Calculated properties

1. tetragonal ZrP₂S₆ [P4₂/m, no. 84]: r2SCAN+D4 energy released on O₂ uptake 6.63 eV per molecule, first-step gravimetric O₂ capacity 4.0 %
2. RbCd4As3 [R-3m]: HSE06 hybrid DFT calculated E_g 0.06 eV
3. monoclinic BaAuTeF [P2₁/m, no. 11]: r2SCAN+rVV10 magnetization M 0.00 μ_B/atom
4. tetragonal CaFe₂Se₄ (calcium iron selenide) [P4/nbm, no. 125]: r2SCAN meta-GGA density ρ 4.53 g/cm^3, cohesive energy of the solid 3.98 eV atom⁻¹
5. Ba(OH)2·H2O [Pmc21]: r2SCAN+rVV10 incompressibility 45 GPa
6. Li3CrH2O2 [I4/mmm]: PBE0 E_form -1.41 eV atom⁻¹
7. trigonal Ni₄Mn₅F₁₈ (nickel manganese fluoride) [P321, no. 150]: HSE06 hybrid DFT largest atom-resolved magnetic moment 4.26 μ_B, magnetisation μ_0M 0.61 T, energy by which FM order is favored over the best competing order -27 meV per magnetic atom
8. tetragonal Mn₂SbO₆ [P4₂/mnm, no. 136]: r2SCAN+U magnetization M 0.78 μ_B/atom
9. monoclinic Fe₂V₄O₁₃ (iron vanadium oxide) [C2, no. 5]: r2SCAN+U V/N 22.9 Å³ per atom [experiment: Fe2V4O13 (P21/c): volume 14.63 Å³/atom (153 K, diffraction)]
10. monoclinic PtSi₂As₂ [C2, no. 5]: r2SCAN+rVV10 magnetization M 0.00 μ_B/atom
11. Tl2HgF4 [Cmmm]: r2SCAN+rVV10 magnetization M 0.00 μ_B/atom
12. NaNb3O8 [Pm-3m]: r2SCAN meta-GGA calculated E_g 1.05 eV
13. trigonal Sb₂SeS [P3m1, no. 156]: r2SCAN+rVV10 magnetization M 0.00 μ_B/atom
14. tetragonal ThSnOS₂ [P4/nmm, no. 129], compare: mixture: LDA against the same mixture formation energy with respect to competing phases (LDA) 45 meV per atom
15. monoclinic LiFeSi (lithium iron silicide) [P2₁/m, no. 11]: r2SCAN meta-GGA E_form -0.13 eV atom⁻¹
16. Sr2PO3F3 [P-1]: r2SCAN meta-GGA magnetization M 0.00 μ_B/atom